First-principles data

orthorhombic BaSrTiF₆ (space group #41)
functional: r2SCAN+U
E_f: -3.85 eV/atom

triclinic Al₅Ta₂V₃O₁₄N₂ (space group #1)
functional: HSE06
remark: the magnetic order is undecided
largest local moment: 1.49 Bohr magnetons
saturation magnetization: 0.09 T
magnetic energy difference ΔE = E_other − E_FM (lowest-energy other order): -2 meV per magnetic atom

tetragonal Tl₄TiO₄ (space group #86)
functional: r²SCAN
E_f: -1.55 eV/atom

Tm2S3 (space group P-62m)
functional: r²SCAN
E_f: -2.24 eV/atom

SnGe2Si (space group P-3)
functional: r²SCAN
magnetic moment per atom: 0.00 Bohr magnetons per atom

trigonal SnC₂ (space group #164), no spin
functional: r²SCAN
mass per unit volume: 3.80 g/cm3
cohesive energy (E_coh): 6.02 eV/atom
density of states at the Fermi level: 0.114 per eV per atom

NO2 (space group Pnma)
functional: rev-vdW-DF2
mass per unit volume: 1.97 g/cm3
energy above the lowest-energy combination of other phases: 97 meV atom⁻¹
measured: NO2 (solid, Im-3): density 1.979 g/cm³ (78 K)

tetragonal Mn₂PdGa₈ (space group #123), double counting: fixed, bands: pbesol, kelvin: 600
functional: PBEsol+DMFT at 600 K with a fixed double counting
magnetic-ion contribution to the states at the poorer edge of the DMFT gap (0 if there is no gap or a wide band sets it): 0.00 %

monoclinic CuNi₄O₅ (space group #12)
functional: r2SCAN+U
calculated energy gap: 1.45 eV

orthorhombic KNO(100) slab (space group #44)
functional: r2SCAN+rVV10
remark: perhaps lowered by a distortion
surface energy σ: 0.24 J/m^2

Heusler Ni₂ZrSn, compare: mixture
functional: RPBE
RPBE equilibrium volume: 16.12 Å³ per atom
E_form (GGA-RPBE): -0.474 eV/atom
measured: volume 15.38 Å³/atom (diffraction)

monoclinic RhGa₃P₂ (space group #8)
functional: r2SCAN+rVV10
energy above the lowest-energy combination of other phases: 64 meV atom⁻¹
cohesive energy (E_coh): 4.20 eV/atom
density of states at the Fermi level: 0.12 per eV per atom

hexagonal InTiO₃ (space group #193)
functional: r2SCAN+U
E_f: -2.61 eV/atom

MnCoIrSi (space group F-43m), (111) surface
functional: r2SCAN+rVV10
surface energy σ: 2.61 J/m^2

orthorhombic InNbO₂F₂ (space group #33)
functional: HSE06
calculated energy gap: 3.07 eV

monoclinic GeSb₂Se₅ (space group #11), no spin
functional: r2SCAN+rVV10
mass per unit volume: 5.21 g/cm3
cohesive energy (E_coh): 3.18 eV/atom

monoclinic Pb₂TiO₆ (space group #15)
functional: r2SCAN+rVV10
mass per unit volume: 8.03 g/cm3
energy above the lowest-energy combination of other phases: 54 meV atom⁻¹
cohesive energy (E_coh): 4.89 eV/atom

tetragonal Ta₄Pt₅Ge₅ (space group #82), start: r²SCAN
functional: G₀W₀@r2SCAN
minimum direct gap from r²SCAN-based G₀W₀: 1.73 eV
lowest direct bandgap relative to the fundamental bandgap (one-shot GW from r2SCAN): 0.32 eV

CrRu3Al2 (space group P-3m1), (10-13) surface
functional: r²SCAN
electron work function: 4.69 eV

RbK2LiGe2Si2 (space group Pmmn), (120) surface
functional: r²SCAN
remark: may be polar
surface energy σ: 0.38 J/m^2

monoclinic YAu₃O₃ (space group #12)
functional: r²SCAN
average volume per atom: 15.2 Å³ per atom

MnWSiS6 (space group P21/c)
functional: r2SCAN+rVV10
largest local moment: 2.80 Bohr magnetons
saturation magnetization: 0.00 T
magnetic energy difference ΔE = E_other − E_FM (lowest-energy other order): -38 meV per magnetic atom

orthorhombic Cr₂SnSe₅ (space group #52)
functional: r2SCAN+rVV10
E_f: -0.67 eV/atom

monoclinic ZrTiO₄ (zirconium titanate) (space group #15)
functional: AFQMC on cohesion (against r2SCAN)
AFQMC correction to the cohesive energy: 0.01 eV/atom